According to DFT-HSE06, GaN has an enthalpy of formation of -0.6 eV atom⁻¹. As measured, it has a formation enthalpy of -100 kJ/mol, or -0.54 eV/atom.
At the r²SCAN+rVV10 level, Sr2BiI (R-3m) (temperature: 300) shows a phonon thermal conductivity along the c axis at room temperature from r2SCAN Boltzmann transport calculations of 0.87 W/mK.
According to DFT-r2SCAN, HgZn3Se4 (I-42m) has a bulk modulus K of 61 GPa.
At the r²SCAN+U with independent particles and HSE06's gap level, Tl3MoF6 (P21/c) (gap: HSE06, wavelength: 215, thickness: 500) shows a difference in optical absorption threshold between polarizations of 0.04 eV, an optical absorption coefficient α at 215 nm of 58.35 per μm, a photovoltaic efficiency limit for an absorber thickness of 500 nm of 4.1 %, an independent-particle electronic dielectric constant of 3.50 and an Abbe coefficient of 17.8.
According to r²SCAN, with a whole hole, (NO)(B2F7) (P1) (element: O, hole: whole) has an energy of the first inflection in the oxygen K-edge XANES in the full core-hole (FCH) approximation of 535.0 eV, a full-core-hole first-peak position in O 1s XAS of 535.4 eV, an absorption cross-section at the first O K-edge peak with a full core hole of 7.733 Mb and an O K-edge XAS energy at maximum intensity, E_max (FCH) of 535.4 eV.
At the BSE on r²SCAN level, MoNOF7 (R3m) shows a N K-edge XLD of 26.48 Mb and a BSE depth of the lowest-energy N K-edge XAS peak below the CBM of 9.1 eV.
According to r²SCAN+rVV10, BaPdP (P21/c) has a density ρ of 6.12 g/cm^3, an energy above the convex hull of competing phases of 9 meV atom⁻¹ and a cohesive energy of the solid of 4.51 eV atom⁻¹.
At the r²SCAN+rVV10 level, a CuPt3O4(121) slab (Pmna) shows a γ_surf of 1.5 J/m^2.
At the r²SCAN+rVV10 level, CsKNaAlH2F4 (I-4m2) shows an average volume per atom of 14 Å3/atom.
According to DFT-r2SCAN, HfMo6S8 (R-3) has a bulk modulus K of 116 GPa.
At the DFT-r2SCAN level, Na3AgMgTeO6 (C2) shows a density ρ of 4.96 g/cm^3, an energy above the convex hull of competing phases of 19 meV atom⁻¹ and a cohesive energy of the solid of 3.95 eV atom⁻¹.
According to DFT-r2SCAN, Li2Ge2(AsO6)(AsO4) (R3) has a modulus of elasticity in shear of 26 GPa and an elastic modulus of 70 GPa.
At the DFT-HSE06 level, Ba2Sr4Au3Bi3 (I4/mmm) shows a calculated Eg (direct) of 1.03 eV.
According to DFT-r2SCAN, LuSc7O4 (R3m) has a largest atom-resolved magnetic moment of 0.15 Bohr magnetons, a volume magnetization μ0M of 0.00 T, an absolute value of the spin polarization at EF of 4 % and a ferromagnetic stabilization energy relative to the lowest competing magnetic order of 10 meV per magnetic atom.
At the DFT-r2SCAN level, Cd3Ni2InO6 (C2/m) shows an enthalpy of formation of -1.2 eV atom⁻¹.
According to DFT-r2SCAN, TmGeO (R-3m) has an average volume per atom of 17 Å3/atom.
According to DFT-r2SCAN, ScGaS3 (P61) has a magnetic moment per atom of 0.0 μB/atom.
At the DFT-r2SCAN level, an Y8Pt8O27(110) slab (C2) (remark: may be polar) shows a γ_surf of 1.8 J/m^2.
According to DFT-r2SCAN, a MgBe2O3(110) slab (Cmc21) has a γ_surf of 1.4 J/m^2.
According to Meep, on r²SCAN with the gap of HSE06, TlPb2LaSnSe4S (R3m) has a polarization extinction ratio (PER) of the wire grid at 365 nm of 48.7 dB and a wire-grid polarizer transmittance at 365 nm of 60 %.
According to r²SCAN+rVV10, MgAgAs-type LuPtSb has a density ρ of 11.74 g/cm^3, an energy above the convex hull of competing phases of 627 meV atom⁻¹ and a cohesive energy of the solid of 5.18 eV atom⁻¹.
At the DFT-r2SCAN level, BO (Pnnm) shows a magnetic moment per atom of 0.0 μB/atom.
At the DFT-PBEsol level, Li3NiIr5Zn (Cm) shows a density ρ of 14.13 g/cm^3, an energy above the convex hull of competing phases of 49 meV atom⁻¹ and an electronic density of states at the Fermi level N(EF) of 0.71 per eV per atom.
At the DFT-r2SCAN level, NbN (Fm-3m) shows an enthalpy of formation of -1.1 eV atom⁻¹. Experimentally, NbN (phase not stated) has a formation enthalpy of -59 kcal/mol (298 K).
At the Boltzmann equation in PET-OMAD, on a structure that the potential relaxed and DFT didn't level, HfS2 (P-3m1) (temperature: 300) shows a mean phonon thermal conductivity κph at room temperature from the Peierls-Boltzmann equation with a learned interatomic potential of 10.63 W/mK, a lattice thermal conductivity along the most conductive direction at room temperature from the Boltzmann transport equation with a machine-learned potential of 15.35 W/mK, a lowest principal lattice thermal conductivity (LTC) at room temperature from a phonon BTE calculation with a machine learning potential (MLP) of 1.18 W/mK, a max/min LTC anisotropy at room temperature (MLIP-BTE) of 13.02, an average isotopically pure lattice thermal conductivity at room temperature (BTE, machine-learning potential) of 10.71 W/mK and an avg. phonon linewidth/frequency (300 K, BTE, ML potential) of 3.05 %.
According to r²SCAN+rVV10, Mg2GeSe3 (Imm2) has a modulus of elasticity in shear of 42 GPa and an elastic modulus of 103 GPa.
According to r²SCAN+rVV10, Pd3Te4 (R-3m) has a magnetic moment per atom of 0.0 μB/atom.
At the r²SCAN's bands fitted to HSE06's (with spin-orbit coupling) level, AgBiTe2 (R3m) (temperature: 300, bands: hse06, doping: 20) shows an Eg used (HSE06+SOC, < 0 for band overlap) of 0.17 eV.
At the Boltzmann equation in PET-MAD, on a structure that the potential relaxed and DFT didn't level, YPS (Pnma) (temperature: 300) shows a relative coherence contribution to the lattice thermal conductivity at room temperature (BTE, machine-learned potential) of 3.93 %, a 4ph share of the total scattering rate of heat-carrying phonons at room temperature (phonon BTE with an ML potential) of 4.7 %, a phonon MFP at 50% of cumulative κL at room temperature from the Boltzmann transport equation with an MLIP of 24.3 nm, an a-axis lattice thermal conductivity at room temperature (BTE, machine-learned potential) of 6.14 W/mK, a lattice thermal conductivity κb at room temperature from BTE calculations with an ML potential of 8.53 W/mK and a lattice thermal conductivity κL in the c direction at room temperature from the phonon BTE with a machine learning interatomic potential of 3.39 W/mK.
At the DFT-r2SCAN level, LiScTi2O6 (R3) shows a modulus of elasticity in shear of 70 GPa and an elastic modulus of 182 GPa.
According to r²SCAN+U, Tl2AgVO4 (C2/c) has a modulus of elasticity in shear of 6 GPa and an elastic modulus of 15 GPa.
At the DFT-r2SCAN level, HfVF6 (Fm-3m) shows an enthalpy of formation of -3.7 eV atom⁻¹.